First-principles data

Compound  Space group  Case  Method  Remark  Result  observed
Ba2HfPbO6  No. 123  -1.2% uniaxial strain along [001]  DFT (PBE)  doubtful  hole conductivity effective mass (directional harmonic mean) 1.551 m_0  -
Ba2TiPbO6  No. 38  -  TPSS  doubtful  hole conductivity effective mass (directional harmonic mean) 1.268 m_0  -
CdScAlTe4  No. 82  -  DFT-LDA  -  hole conductivity effective mass (directional harmonic mean) 1.012 m_0  -
GaAlAsP  No. 6  -1.5% uniaxial strain along [010]  GLLB-SC  -  hole conductivity effective mass (directional harmonic mean) 0.259 m_0  -
β-Sn3N4  P63/m  -  DFT (PBE)  doubtful: the gap is so narrow that the bands may be inverted  hole conductivity effective mass (directional harmonic mean) 3.229 m_0  -
Ga3AlIn2N6  No. 157  -1.5% uniaxial strain along [1-100]  r2SCAN meta-GGA  -  hole conductivity effective mass (directional harmonic mean) 0.436 m_0; energy relative to the unstrained structure 2.204 meV/atom; uniaxial stress (tension positive) -3.793 GPa  -
2H-WS2  P63/mmc  +3% biaxial strain in the (0001) plane, other dimensions held  optB88-vdW  -  hole conductivity effective mass (directional harmonic mean) 0.625 m_0; energy relative to the unstrained structure 29.21 meV/atom; mean biaxial stress (tension positive) 7.950 GPa  WS2 (single layer, P63/mmc): hole mass 0.39 m_e (monolayer, film, 300 K, parabolic fit of ARPES bands)
InAlO3  No. 155  -  DFT (PBE)  doubtful  hole conductivity effective mass (directional harmonic mean) 1.855 m_0  -
ordered Ge0.5Si0.5O2  No. 216  -  DFT (PBE)  doubtful  hole conductivity effective mass (directional harmonic mean) 1.718 m_0  -
silver sulfide iodide (Ag3SI)  No. 146  -  PBE+D3(BJ)  -  hole conductivity effective mass (directional harmonic mean) 1.012 m_0  -
CeOS  No. 216  -  DFT (PBE)  -  hole conductivity effective mass (directional harmonic mean) 1.257 m_0  -
ordered Hf0.5Ti0.5O2  No. 12  +3% uniaxial strain along [010]  DFT (PBE)  doubtful  hole conductivity effective mass (directional harmonic mean) 1.901 m_0  -
ordered Sc0.6In0.4N  No. 139  +0.75% uniaxial strain along [001]  DFT (PBE)  -  hole conductivity effective mass (directional harmonic mean) 0.537 m_0; energy relative to the unstrained structure 0.425 meV/atom; uniaxial stress (tension positive) 1.615 GPa  -
Ag5PS4Cl2  No. 38  -1.6% biaxial strain in the (010) plane  GLLB-SC  doubtful  hole conductivity effective mass (directional harmonic mean) 1.383 m_0  -
SnOS  No. 198  -  DFT (PBEsol)  doubtful: the gap is so narrow that the bands may be inverted  hole conductivity effective mass (directional harmonic mean) 1.372 m_0  -
BaTiO3  Amm2  -  DFT-LDA  doubtful  hole conductivity effective mass (directional harmonic mean) 1.166 m_0  -